First-principles data

We ran DFT (PBEsol) on Zr2Ba2Se3Te3 (Amm2, No. 38) and found that its lattice constant a is 6.394 Å, its lattice constant b is 7.189 Å, its c is 13.04 Å, its mass per unit volume is 5.965 g/cm3 and its mean nearest-neighbour distance is 2.909 Å. We ran DFT (LDA) on A15 vanadium-gallium (Pm-3n, No. 223) (+1.12% [110]/[001] shear strain) and found that its density of states N(E) averaged over approximately E_F ± 0.2 eV is 1.828 states/eV per atom. When PdSr2O3 (Immm, No. 71) ([001] axis strained by +2%, remaining dimensions unchanged) is calculated with DFT (PBEsol) (remark: without LO-TO splitting), the highest optical phonon frequency at Γ is 646 cm-1. We ran SevenNet-0 (machine-learned potential) on CuPt-ordered AlGaAs2 ((0001) in-plane biaxial strain of +1.2%) and found that its strain energy E_s is 2.606 meV per atom and its mean biaxial stress (tension positive) is 1.443 GPa. We ran DFT (PBE) on Nb2Mo2GeSi7 (P4mm) and found that its density of states N(E) averaged over approximately E_F ± 0.4 eV is 0.269 states/eV per atom. We ran SCAN on Co4Rh (R-3m, No. 166) and found that its magnetic moment per atom is 1.6 μB/atom. When CuCo (P6_3/mmc, No. 194) ((0001) in-plane biaxial strain of +1.5%) is calculated with DFT (LDA), the density of states N(E) averaged over approximately E_F ± 0.2 eV is 0.987 states/eV per atom, the avg. Fermi velocity v_F is 3.203 10⁵ m/s, the spin polarization near the Fermi level is -67.55 % and the largest on-site spin moment is 1.597 Bohr magnetons. We ran DFT (PBEsol) on Nb2O5 (diniobium pentoxide) (Cmmm, No. 65) (under uniaxial strain of +0.8% in the [100] direction) and found that its distance from O to its farthest first-shell neighbor is 2.203 Å and its ⟨ε_⊥⟩ is -0.235 %. We ran DFT (PBEsol) on zincblende iron monoxide (F-43m, No. 216) (remark: not the ground state) and found that its density of states N(E) averaged over approximately E_F ± 0.2 eV is 0.960 states/eV per atom, its avg. Fermi velocity v_F is 1.772 10⁵ m/s, its spin polarization near the Fermi level is -74.75 % and its largest on-site spin moment is 3.311 Bohr magnetons. Experimentally, FeO (Fm-3m) has an ordered moment of 4.03 μB (for Fe, for the composition Fe₀.₉₉O, at 8 K, by neutron diffraction, on a powder). When FeLi2P2Se6 (P312, No. 149) is calculated with DFT (PBEsol), the enthalpy of formation is -0.4 eV atom⁻¹. When 1T-titanium(IV) selenide (P-3m1, No. 164) is calculated with DFT (LDA), the bulk modulus K is 51 GPa. We ran DFT (LDA) on Cd3SeTe2 (Imm2) (+3.6% shear strain between [010] and [100]) and found that its effective mass of electrons is 0.05 mₑ. When TaSi2C3 (P3m1) (-0.5% biaxial strain in the (0001) plane) is calculated with DFT (PBEsol), the theoretical bandgap is 0.0 eV. When an isolated sheet of GaAgSSe is calculated with HSEsol (remark: doubtful: this k-mesh is coarse for a metal), the work function φ is 6.0 eV. When Mo3WS8 (Imm2, No. 44) is calculated with rev-vdW-DF2, the volume per atom is 18 Å³/atom. We ran MACE-MPA-0 (machine-learned potential) on HfZr2NbO8 (P-4m2) (+2% uniaxial strain along [100]) and found that its strain energy E_s is 2.373 meV per atom and its uniaxial stress σ (positive in tension) is 3.302 GPa. When HfZrO4 (Pc) is calculated with WC, the effective mass of electrons is 1.91 mₑ. When Al5CuNi3Ru (P4mm, No. 99) (+1.2% [100]/[001] shear strain) is calculated with MACE-MPA-0 (machine-learned potential), the strain energy E_s is 0.580 meV per atom and the tangential stress is 1.230 GPa. When rhombohedral barium bismuth oxide is calculated with DFT (r2SCAN) (remark: doubtful: it includes the strain energy of another functional's geometry), the enthalpy of formation is -2.0 eV atom⁻¹. We ran MACE-MPA-0 (machine-learned potential) on ZrMnO3 (R3c, No. 161) (remark: without LO-TO splitting) and found that its highest optical phonon frequency at Γ is 691 cm-1. When Co5Ru3Si2Ge2 (Pmm2) is calculated with PET-OMat-S (machine-learned potential), the enthalpy of formation is -0.1 eV atom⁻¹. We ran SevenNet-l3i5 (machine-learned potential) on MoTi3Si8 (C222, No. 21) and found that its enthalpy of formation is -0.6 eV atom⁻¹. When Fe2Si3 (P-4c2, No. 116) (under uniaxial strain of +1.5% in the [100] direction) is calculated with DFT (PBEsol) (remark: doubtful: the gap is so narrow that the bands may be crossed or inverted), the theoretical bandgap is 0.1 eV. We ran PET-OMat-S (machine-learned potential) on InGa3Sb4 (R3m, No. 160) and found that its volume per atom is 32 Å³/atom. We ran DFT (PBEsol) on AlFeMnAs (P2_1, No. 4) (under uniaxial strain of -1% in the [100] direction) and found that its density of states N(E) averaged over approximately E_F ± 0.2 eV is 0.599 states/eV per atom, its spin polarization near the Fermi level is -58.43 %, its largest on-site spin moment is 1.926 Bohr magnetons, its strain energy E_s is 0.925 meV per atom and its uniaxial stress σ (positive in tension) is -2.394 GPa. We ran DFT (r2SCAN) on InI (indium monoiodide) (Cmcm, No. 63) (under uniaxial strain of -0.8% in the [010] direction) and found that its volume per atom is 38 Å³/atom. Experimentally, unstrained InI (Cmcm) has a volume of 37.35 Å³/atom (diffraction). When TaCuS3 (Pnma, No. 62) (under uniaxial strain of -2.25% in the [001] direction) is calculated with DFT (PBEsol) (remark: doubtful), the reciprocal of the direction-averaged inverse hole effective mass is 1.809 mₑ. We ran DFT (PBEsol) on W3MoO12 (Pmm2) (-3% uniaxial strain along [010]) and found that its distance from O to its farthest first-shell neighbor is 1.887 Å and its ⟨ε_⊥⟩ is 1.113 %. We ran MACE-MPA-0 (machine-learned potential) on Zn2CdMgO4 (Pm, No. 6) and found that its bulk modulus K is 107 GPa. When SnZrS3Se (P3m1, No. 156) ((0001) in-plane biaxial strain of +0.75%) is calculated with HSE06@PBE, the theoretical min. direct gap is 2.070 eV. When MgMn2O4 (magnesium manganese(III) oxide) (Fddd, No. 70) is calculated with PBE+U, the largest on-site spin moment is 3.840 Bohr magnetons. When GaTi6As (P-6m2, No. 187) is calculated with DFT (PBEsol), the theoretical bandgap is 0.0 eV.